Computed values

1. LiSrBS3 [Pnma]: r²SCAN cell volume per atom 20.3 Å³ per atom [expt.: volume 20.16 Å³/atom (diffraction)]
2. Cu2CdSiSe4 [Pmn21]: r²SCAN electronic part of the relative permittivity at the r²SCAN level 8.14
3. CaLu2O4 [Fd-3m]: r²SCAN κph,a (600 K, r2SCAN BTE) 6.81 W m-1 K-1, lattice thermal cond. κ_latt ∥ b (T = 600 K, r2SCAN, Boltzmann eq.) 6.81 W m-1 K-1, r2SCAN BTE lattice thermal conductivity along c at 600 K 6.81 W m-1 K-1, phonon mean free path at 50% cumulative lattice thermal conductivity at 600 K (BTE, r2SCAN) 73.0 nm, r2SCAN-BTE orientationally averaged lattice thermal conductivity at 600 K in the isotopically pure limit 6.82 W m-1 K-1, relative weight of four-phonon processes in the scattering of heat-conducting phonons at 600 K (r2SCAN Boltzmann transport) 7.3 %
4. CsCo3O6 [C2/m]: r²SCAN incompressibility 73 GPa